Simulation summary

Sc2InN3 in #156, (11-20) surface, 5.2 Å thick layer by DFT-PBE => E_vac − E_VBM 3.67 eV
MoW2Si6 in #21, (001) surface, 6.6 Å thick layer by MS2 (remark: doubtful: it includes the strain energy of another functional's geometry) => surface energy per unit area 2.35 J m-2
PbPd2Lu2 in #127, (100) surface, 3.8 Å thick layer by DFT-PBEsol => work function Φ 3.67 eV
alpha-Ti in P63/mmc by DFT (LDA) => density of states within about 0.2 eV of the Fermi energy 1.067 states/eV per atom, ⟨vF⟩ 2.546 10⁵ m/s
zinc-blende ZnS in F-43m by DFT-PBEsol => average volume per atom 19.2 A^3/atom [experiment: volume 20.51 Å³/atom (diffraction)]
CuAl in #166, (11-20) surface, 9.6 Å thick layer by DFT-PBEsol => work function Φ 4.36 eV
SnCdSeTe in #160, (11-20) surface, 8.5 Å thick layer by PET-MAD-S 1.6 (machine-learned potential) => surface energy per unit area 0.20 J m-2
PbSe, slab cut parallel to the (001) plane, approximately 9 Å thick by revPBE => computed electronic band gap 0.88 eV
KH2N in P42/ncm, (100) surface, 5.0 Å film by PBEsol+D3 (remark: doubtful: it includes the strain energy of another functional's geometry) => surface energy per unit area 0.27 J m-2
WHfO4 in #65, (100) surface, 6.8 Å thick layer by DFT-r2SCAN => computed electronic band gap 0.00 eV
FeGeSi in #46, (010) surface, 11.4 Å thick layer by DFT-PBEsol => average distance from each atom to its closest neighbor 2.370 Å, slab thickness between the outermost nuclei 10.42 Å, shortest interatomic distance 2.277 Å
Ge3Sn3N8 in Pm by DFT-PBEsol (remark: doubtful) => hole eff. mass (directional harmonic avg.) 1.618 m_0
TiSi2O6 in #21, titanium-site tantalum, on 1 of 4 sublattice sites by DFT-PBE => computed maximum gap around the Fermi energy 3.317 eV, computed E_LUMO − E_HOMO 0.817 eV
BiAs2SbSe3Te3, 2D slab by revPBE => hole eff. mass (directional harmonic avg.) 0.367 m_0
Sn2HfTe3S2Se, 2D slab by DFT-PBEsol (remark: doubtful) => work function Φ 5.43 eV
AlGa4P5 in #82, (100) surface, 17.4 Å thick layer by HSE06@PBE => E_vac − E_VBM 5.05 eV
SnZnAs2 in #156, neutral zinc interstitial, 36-atom supercell, referenced to the pure elements by DFT-PBE => E_f 0.84 eV
TiZr3Ba4O12 in #229 by PET-MAD-S 1.6+D3(BJ) (machine-learned potential) => BaTiO3–BaZrO3 mixing energy (Pm-3m endmembers as reference) 8.255 meV per atom
WCu in P4/mmm, neutral Cu-on-W antisite, under -3% of biaxial strain in the (001) plane, 32-atom cell by optB88-vdW => density of states within about 0.4 eV of the Fermi energy 0.610 states/eV per atom
In2Na in #191, (10-11) surface, 8.3 Å thick layer by PET-OMat-S (machine-learned potential) => surface energy per unit area 0.29 J m-2
WS2, neutral missing sulfur atom in a sheet, biaxial strain ε∥ = +1.2%, cell size 36 atoms by HSEsol => computed maximum gap around the Fermi energy 1.842 eV, computed E_LUMO − E_HOMO 1.842 eV
PbSbO2Br in #107, neutral missing bromine atom, 25-atom supercell by DFT (LDA) (remark: doubtful) => M_tot per cell 0.000 Bohr magnetons, highest spin magnetic moment among all atomic sites 0.000 Bohr magnetons
m-HfO2, neutral hafnium interstitial, 24-atom supercell by DFT-PBEsol => computed maximum gap around the Fermi energy 2.313 eV, computed E_LUMO − E_HOMO 0.310 eV [experiment: undoped HfO2 (monoclinic, P21/c): band gap 5.7 eV]
Zn4S2SeTe in #8, (010) surface, 6.1 Å thick layer by DFT-PBE => surface energy per unit area 0.32 J m-2